First-principles data

(010) germanium diselenide surface (space group Fdd2), 10.1 Å thick film by PW91 → theoretical smallest valence-to-conduction band gap at the same k-point 1.067 eV; vs expt.: bulk GeSe2 (P21/c): band gap 2.5 eV (crystalline)
(11-20) TaTiSi2 surface (space group R-3m), 7.2 Å thick film by PET-OMat-S (machine-learned potential) → surface energy per unit area 1.76 J/m²
ordered Ge0.4Si0.6 (space group C2/m), substitutional P impurity at the Ge site (P_Ge) (next to 3 Ge and 1 Si), on 1 of 12 sublattice sites by DFT (r2SCAN) → unit-cell parameter a 6.777 Å, length of lattice vector b 3.900 Å, c-axis length 16.00 Å, mean distance between the dopant and its 4 nearest neighbours 2.367 Å, relative change in mean atomic volume -0.774 %
(010) AlGa2PAs2 surface (space group Imm2), 8.0 Å thick film by HSE06@PBE → theoretical bandgap energy 1.80 eV
AlGaInN3 (space group Cm), neutral Ga-site vacancy (V_Ga) (site 2 of 2), 36-atom cell, μ_i = μ_i(pure element) by DFT (PBE) (remark: doubtful) → energy of formation 7.03 eV
CoRuSi4 (space group C2/m) by MACE-MPA-0 (machine-learned potential) → lowest optical phonon frequency at Γ (imaginary shown as negative) 98.06 1/cm
AlZnV2 (space group P4/mmm) by DFT (PBE) → average volume per atom 14.0 Å^3/atom
Cr4S3Se3 (space group R3) by DFT (r2SCAN) → unit-cell parameter a 6.112 Å, c-axis length 17.23 Å
Sn5Si3 (space group P-43m) by DFT-LDA → average volume per atom 27.5 Å^3/atom
(010) Ta2GeTe surface (space group Imm2), 7.2 Å thick film by DFT (PBE) → E_vac − E_F 4.12 eV
CuAu2 (space group P-3m1), substitutional Zn impurity at the Au site (Zn_Au), on 1 of 18 sublattice sites by DFT (PBEsol) → DOS within ~0.4 eV of E_F 0.293 states/eV per atom
scandium niobate (space group I-4m2) by mBJ → theoretical bandgap energy 2.89 eV; vs expt.: ScNbO4 (monoclinic wolframite-type, P2/c): band gap 4.8 eV (powder, UV-vis diffuse reflectance)
(010) ordered In0.5Sc0.25Al0.25N surface (space group Cm), 5.2 Å thick film by HSEsol → CBM depth below vacuum 3.61 eV
ThAu (space group Cmcm), neutral Th vacancy, under +1.5% of biaxial strain in the (001) plane, 24-atom cell by DFT (PBEsol) → mean outward relaxation of the nearest neighbours around the defect 0.053 Å, max. displacement of host atoms 0.243 Å
hafnium germanate (space group P2/c) by WC → theoretical smallest valence-to-conduction band gap at the same k-point 3.377 eV
(100) α-cristobalite silica surface, 5.0 Å thick film by hybrid DFT (HSE06) → CBM depth below vacuum 2.39 eV; vs expt.: SiO2 (amorphous): electron affinity 0.9 eV (300 K, approximate)
Ni2HfSi2 (space group I4/mmm) by DFT (PBE) → formation enthalpy -0.75 eV/atom
Mg3Al3InSc2O12 (space group Cm) by DFT (PBEsol) → formation enthalpy -2.96 eV/atom
MnB2 (space group P6/mmm), neutral H interstitial, 24-atom cell, B-rich by revTPSS (remark: doubtful: it includes the strain energy of another functional's geometry) → energy of formation 2.43 eV
LiFe6Ge4 (space group R-3m), (0001) surface, 12.7 Å film by DFT (PBEsol) (remark: not the ground state) → density of states at the Fermi energy 0.740 states/eV per atom, DOS spin polarization near E_F -70.01 %, largest local spin magnetic moment μ_spin 1.931 Bohr magnetons
(110) B2 HgLi surface, 9.2 Å thick film by DFT-LDA → E_vac − E_F 3.85 eV
(111) dibarium silicide surface (space group Fm-3m), 18.5 Å thick film by DFT (r2SCAN) → surface energy per unit area 0.35 J/m²
magnesium titanate (space group C2/m) by DFT (PBEsol) → S-wave velocity of the polycrystalline material 4.220 km/s, Debye temperature derived from elastic moduli 643.7 K; vs expt.: MgTiO3 (R-3): Debye temperature 687 K (from elastic constants, from the density and sound velocities measured by Liebermann); MgTiO3 (ilmenite structure, R-3): transverse speed of sound 4.49 km/s (polycrystal)
WNbTe4 (space group Cm), substitutional I impurity at the Te site (I_Te) (site 2 of 4), on 1 of 24 sublattice sites by DFT-LDA (remark: doubtful: the average over energy may be far from the value at the Fermi level itself, and can even change the other way) → DOS within ~0.4 eV of E_F 0.437 states/eV per atom
(110) zinc-blende gallium nitride surface, 20.7 Å thick film by GLLB-SC → theoretical smallest valence-to-conduction band gap at the same k-point 3.023 eV; vs expt.: bulk GaN (cubic, F-43m): band gap 3.3 eV
GeBiSbTe4 (space group R3m), atomically thin sheet, 1-layer-thick film by DFT-LDA → energy of cleavage 0.28 J/m²
TiGe3S4Se4, sheet by DFT (PBEsol) (remark: doubtful: the cell and its end members may not have kept one structure) → mixing energy relative to isostructural TiSSe and GeSSe sheets 32.20 meV atom⁻¹
Bi4SeTe5, sheet by DFT (PBEsol) → VBM depth below vacuum 5.37 eV
WNb2TaO8 (space group P-1) by DFT (r2SCAN) → density 8.116 g/cc, mean NN distance 1.994 Å, unit-cell parameter a 4.952 Å, length of lattice vector b 5.655 Å, c-axis length 5.703 Å, mean Nb–neighbor distance (6 nearest neighbors) 2.061 Å
InGaN2 (space group P-4m2) by SevenNet-l3i5 (machine-learned potential) → shear modulus (VRH average) 65.80 GPa, isotropic Young's modulus in the Voigt–Reuss–Hill (VRH) scheme 171.8 GPa, E_mix (ref. InN and GaN, both F-43m) 43.79 meV atom⁻¹, ν_VRH 0.305, longitudinal wave velocity of the polycrystalline aggregate 6.067 km/s, S-wave velocity of the polycrystalline material 3.211 km/s
ordered Zr0.5Ti0.5Si2 (space group F222), neutral antisite Ti on the Zr sublattice (Ti_Zr), 36-atom cell, μ_i = μ_i(pure element) by DFT (r2SCAN) → energy of formation -0.07 eV
ordered Si0.5Ge0.5 (space group Pmma), substitutional Bi impurity at the Ge site (Bi_Ge) (next to 2 Ge and 2 Si), on 1 of 16 sublattice sites by DFT (r2SCAN) (remark: doubtful: it includes the strain energy of another functional's geometry) → energy of substitution 1.68 eV